{"formula": "WMoSiN", "sg": "Pmm2, no. 25", "case": "+3% [010] uniaxial strain, lateral dimensions fixed", "xc": "DFT-r2SCAN", "density of states within about 0.2 eV of the Fermi level [states/eV per atom]": 0.406, "mean Fermi velocity [10⁵ m/s]": 3.852}
{"formula": "Sn2SeTe", "sg": "Cm", "case": "+0.75% uniaxial strain along [001]", "xc": "rSCAN", "volume [Å³/atom]": 30.7}
{"formula": "rock-salt SnSb", "sg": "Fm-3m, no. 225", "case": "biaxial ε_∥ = +2.4%, (001) plane", "xc": "DFT-PBEsol", "density of states within about 0.2 eV of the Fermi level [states/eV per atom]": 0.481, "mean Fermi velocity [10⁵ m/s]": 12.88, "energy relative to the unstrained cell [meV/atom]": 14.82, "mean in-plane stress, positive in tension [GPa]": 3.223}
{"formula": "GaBP2", "sg": "R3m", "case": "-3% biaxial strain in the (0001) plane", "xc": "DFT-PBEsol", "remark": "without LO-TO splitting", "highest zone-center phonon [cm-1]": 723}
{"formula": "PbSi3Ge4", "sg": "P3m1, no. 156", "xc": "PET-MAD-S 1.6 (machine-learned potential)", "lowest optical phonon at the zone centre (negative if imaginary) [cm⁻¹]": 33.76}
{"formula": "PdPtTe2", "sg": "P-3m1", "case": "at 3 GPa", "xc": "SevenNet-0 (machine-learned potential)", "volume [Å³/atom]": 21.8}
{"formula": "WVS2Se2", "sg": "P-6m2, no. 187", "xc": "DFT-PBEsol", "remark": "doubtful: it includes the strain energy of another functional's geometry", "formation energy [eV/atom]": -0.76}
{"formula": "BiSbSe3", "sg": "Cm, no. 8", "xc": "PET-OMat-S+D3(BJ) (machine-learned potential)", "lowest optical phonon at the zone centre (negative if imaginary) [cm⁻¹]": 46.71}
{"formula": "ZrMoMn2Ru4", "sg": "R-3m, no. 166", "case": "biaxial ε_∥ = +1.5%, (0001) plane", "xc": "DFT (LDA)", "calculated band gap [eV]": 0.00}
{"formula": "KYSn2O6", "sg": "Amm2, no. 38", "case": "2.5 GPa", "xc": "HSE06@PBE", "calculated band gap [eV]": 3.39}
{"formula": "hexagonal ReB2", "case": "uniaxial strain ε = +2% along [1-100]", "xc": "DFT-r2SCAN", "lowest optical phonon at the zone centre (negative if imaginary) [cm⁻¹]": 149.2}
{"formula": "ordered Mg0.2Cd0.8O", "sg": "P63mc, no. 186", "xc": "SevenNet-l3i5 (machine-learned potential)", "remark": "without LO-TO splitting", "highest zone-center phonon [cm-1]": 534}
{"formula": "ordered InSe0.25S0.75", "sg": "P3m1, no. 156", "xc": "PBE+D3(BJ)", "density [g/cm³]": 4.875, "mean distance to the nearest neighbour [Å]": 2.563, "lattice constant a [Å]": 3.914, "lattice constant c [Å]": 16.29, "mean distance from the In site to its 4 nearest neighbours [Å]": 2.621}
{"formula": "MgS", "sg": "P63mc", "xc": "DFT (LDA)", "volume [Å³/atom]": 22.4, "measured": "MgS (Fm-3m): volume 17.61 Å³/atom (diffraction)"}
{"formula": "ZrGeSi2O8", "sg": "Pm, no. 6", "xc": "rigid-ion Morse (force field)", "volume [Å³/atom]": 9.7}
{"formula": "HfWSbP", "sg": "Imm2, no. 44", "case": "(001)-plane biaxial strain: +2.4%, cell clamped out of plane", "xc": "DFT-PBE", "energy relative to the unstrained cell [meV/atom]": 23.98, "mean in-plane stress, positive in tension [GPa]": 8.068}
{"formula": "ordered Ga0.5Al1.5O3", "sg": "R-3, no. 148", "case": "uniaxial strain ε = -1% along [11-20]", "xc": "DFT-PBEsol", "electron effective mass [m_e]": 0.35}
{"formula": "InAl2N2As", "sg": "P3m1", "xc": "revPBE+D3(BJ)", "volume [Å³/atom]": 14.5}
{"formula": "InGa4AlP6", "sg": "Cm, no. 8", "case": "(100)-plane biaxial strain: +1.5%, cell clamped out of plane", "xc": "DFT-PBEsol", "hole mass (harmonic mean over directions) [m_e]": 0.252, "energy relative to the unstrained cell [meV/atom]": 5.353, "mean in-plane stress, positive in tension [GPa]": 2.776}
{"formula": "MgAlSe2I", "sg": "P2/m", "xc": "DFT-PBE", "calculated band gap [eV]": 1.00}
{"formula": "B2 TaRu", "sg": "Pm-3m, no. 221", "xc": "r2SCAN+SOC", "remark": "doubtful", "mean Fermi velocity [10⁵ m/s]": 3.079}
{"formula": "NaInO2", "sg": "R-3m, no. 166", "xc": "HSEsol", "calculated smallest direct gap [eV]": 2.152, "measured": "NaInO2 (rhombohedral delafossite, R-3m): band gap 3.9 eV (powder, diffuse reflectance spectroscopy)"}
{"formula": "Ag3AsS3", "sg": "C2/c", "case": "-1% uniaxial strain along [001]", "xc": "DFT-r2SCAN", "calculated smallest direct gap [eV]": 2.027, "measured": "unstrained Ag3AsS3 (R3c): smallest direct gap 2.17 eV (optical absorption)"}
{"formula": "GeSi5", "sg": "C2/m, no. 12", "case": "uniaxial strain ε = +2% along [010]", "xc": "Tersoff (force field)", "energy relative to the unstrained cell [meV/atom]": 3.592, "uniaxial stress, positive in tension [GPa]": 2.834}